Formula & Symmetry & System & Functional & Remark & Result & lab value \\
\hline
RhCu$_{6}$Pt intermetallic & P$\bar{6}$m2, #187 & - & DFT-PBEsol & - & density of states within about 0.2 eV of the Fermi level 0.603 states/eV per atom; shear modulus (Hill average) 43.66 GPa; Young's modulus (Hill average) 121.9 GPa; elastic constant C11 257.3 GPa; elastic constant C12 197.7 GPa; elastic constant C13 131.9 GPa & - \\
AgLa$_2$Tb & #44 & - & MACE-MPA-0 (machine-learned potential) & not the ground state & volume 30.6 Å³/atom & - \\
WMoC & Pca21 & +1.6% uniaxial strain along [001] & DFT-PBEsol & - & density of states within about 0.4 eV of the Fermi level 0.516 states/eV per atom; energy relative to the unstrained cell 3.700 meV/atom; uniaxial stress, positive in tension 6.412 GPa & - \\
B20 MnSi & - & - & LDA (VWN) & - & magnetic moment 0.46 μB/atom & saturation moment per atom = 0.2 μB (B20, spontaneous moment per Mn; helimagnetic in zero field) \\
yttrium zirconium sulfide (Y$_{2}$Zr$_{2}$S$_{7}$) & Fd$\bar{3}$m, #227 & - & SevenNet-0 (machine-learned potential) & - & bulk modulus 78 GPa & - \\
GaAl$_{5}$SbAs$_{5}$ & Pmm2, #25 & - & rMS-RPBEl & - & volume 24.4 Å³/atom & - \\
Mg4PbP2Bi2 & P4/mmm & - & PET-OMat-S (machine-learned potential) & - & lowest optical phonon at the zone centre (negative if imaginary) -58.30 cm⁻¹ & - \\
Zr6TiV3Ag2 & Cmcm & - & DFT-r2SCAN & not the ground state; doubtful & volume 19.8 Å³/atom & - \\
MoCoPt2 & P4/mmm & - & MACE-MPA-0 (machine-learned potential) & - & shear modulus (Hill average) 126.3 GPa; Young's modulus (Hill average) 325.7 GPa; elastic constant C11 373.5 GPa; elastic constant C12 196.2 GPa; elastic constant C13 188.2 GPa; elastic constant C33 430.0 GPa & - \\
strontium lead tin oxide (Sr$_{3}$PbSn$_{2}$O$_{9}$) & P$\bar{3}$m1, #164 & under 8 GPa & DFT-PBEsol & - & volume 13.3 Å³/atom & - \\
barium tin telluride (Ba$_{3}$SnTe$_{4}$) & Pmm2, #25 & - & DFT-r2SCAN & - & electron effective mass 0.74 m_e & - \\
Pb$_{3}$P$_{2}$Se$_{6}$ & P$\bar{3}$, #147 & +1% [1$\bar{1}$00] uniaxial strain & DFT-r2SCAN & - & volume 28.9 Å³/atom & - \\
CClN & R3m, #160 & - & r2SCAN+D3(BJ) & - & elastic constant C13 0.69 GPa; elastic constant C33 65.12 GPa; elastic constant C44 2.24 GPa; Poisson's ratio (Hill average) 0.280 & - \\
CaIn2CdCl6 & R3 & - & DFT-r2SCAN & - & calculated smallest direct gap 3.886 eV & - \\
S & P2$_{1}$/c, #14 & -2.4% [001] uniaxial strain & rev-vdW-DF2 & - & volume 24.6 Å³/atom & unstrained S (Fddd): volume = 25.32 Å³/atom (diffraction) \\
RhAl$_{5}$ intermetallic & P4/mmm, #123 & - & OFR2 & - & density of states within about 0.2 eV of the Fermi level 0.340 states/eV per atom & - \\